r2SCAN run on rubidium cadmium scandium nitride RbCdScN₂ (P4̄m2), on the lattice of RbMgScN2 finished: hole effective mass (harmonic mean over directions) = 1.474 m0
PBEsol run on manganese iron platinum boride MnFe₂PtB₂ (Cmm2) finished: mean atomic volume = 9.7 Å^3/atom
optB88-vdW run on BeAu4O6 (R-3m) finished: mean atomic volume = 15.0 Å^3/atom
GFN1-xTB (tight binding) run on PbSi₃C₄ (Pmm2), on the lattice of SnSi3C4 finished: lowest q = 0 optical phonon frequency ν_opt (minus sign if imaginary) = 126.5 cm^-1
r2SCAN run on Be2Si (Fm-3m) finished: mean atomic volume = 12.3 Å^3/atom
PBEsol run on RuTiCl6, sheet finished: conduction band minimum below the vacuum level = 5.02 eV
PET-OMat-S (machine-learned potential) run on TaNbCo₃Ga intermetallic (P6̄m2), -0.8% uniaxial strain along [0001] finished: energy relative to the unstrained structure = 0.625 meV/atom, uniaxial stress (tension positive) = -1.970 GPa
SevenNet-l3i5 (machine-learned potential) run on zirconium tungsten aluminum carbide ZrWAlC (P3m1), P3m1 order with 33% unlike pairs finished: Voigt–Reuss–Hill shear modulus = 55.90 GPa, E_Hill = 147.3 GPa, max. Γ phonon freq. (computed cell) = 587.6 cm^-1, energy relative to the P6̄m2 ordering = 13.87 meV/atom, Hill-averaged Poisson ratio = 0.317, aggregate compressional wave velocity V_P = 4.926 km s⁻¹
rSCAN run on chromium titanium niobium nitride CrTiNbN₃ (P3̄m1) finished: net magnetic moment μ = 0.39 Bohr magnetons per atom
SevenNet-0 (machine-learned potential) run on Hf₂V intermetallic (P3̄m1), -2% biaxial strain in the (0001) plane (remark: doubtful: it relaxed to a cell whose proportions differ from the given one's by over 8%) finished: mean atomic volume = 19.0 Å^3/atom
LDA run on vanadium niobium oxide VNbO₄ (Cmmm) finished: net magnetic moment μ = 0.30 Bohr magnetons per atom
PBEsol run on IrCS₄ (P2₁/c), -1.5% uniaxial strain along [100] finished: maximum first-shell bond length around carbon = 1.570 Å, avg. transverse strain ε_T = 0.171 %
GFN1-xTB (tight binding) run on Ga₃PAs₂ (P3m1), +1.5% biaxial strain in the (0001) plane (remark: without LO-TO splitting) finished: top zone-centre optical mode = 311 cm^-1
MACE-MPA-0 (machine-learned potential) run on manganese mercury telluride MnHgTe₂ (P4̄m2) (remark: not the ground state) finished: elastic constant C44 = 17.58 GPa
PBE run on niobium phosphide NbP (I4₁md) finished: lowest q = 0 optical phonon frequency ν_opt (minus sign if imaginary) = 179.1 cm^-1
PBE0@PBE run on MgZnO2 (C2/m), at 10 GPa finished: theoretical energy gap = 5.21 eV [measured: Mg0.5Zn0.5O (alloy): band gap 4.5 eV (film)]
r2SCAN run on Ba₂Sn₂O₅Te (I422), at 2 GPa finished: density of states within about 0.2 eV of the Fermi energy = 0.133 states/eV per atom
PBE run on IrIn intermetallic (Pm3̄m), +3% biaxial strain in the (001) plane finished: mean atomic volume = 17.5 Å^3/atom
PBE run on In₂GaAs₂Sb (Imm2), -1.5% biaxial strain in the (001) plane finished: lattice parameter a = 4.306 Å, b = 4.328 Å, c-axis length = 18.88 Å, calculated density = 5.391 g/cm^3, avg. NN distance r_NN = 2.628 Å, distance from arsenic to the closest atom in its first coordination shell = 2.551 Å
HSE06@PBE run on MoSSe, isolated sheet finished: VBM depth below vacuum = 5.73 eV
PBE run on HfVSiGe (Pmm2), +3.6% biaxial strain in the (001) plane finished: density of states within about 0.2 eV of the Fermi energy = 0.495 states/eV per atom, energy relative to the unstrained structure = 26.66 meV/atom, average in-plane normal stress (+ tensile, − compressive) = 7.541 GPa
mBJ run on indium gallium zinc oxide InGaZnO₄ (R3m) finished: theoretical energy gap = 2.74 eV [measured: InGaZnO4 (R-3m): band gap 3.27 eV (powder, optical gap)]
PET-OMat-S (machine-learned potential) run on Ge5Sn3 (P3m1), -3.6% uniaxial strain along [0001], other dimensions held finished: energy relative to the unstrained structure = 12.49 meV/atom, uniaxial stress (tension positive) = -3.962 GPa
GFN1-xTB (tight binding) run on GaAlP2 (P3m1) (remark: without LO-TO splitting) finished: top zone-centre optical mode = 393 cm^-1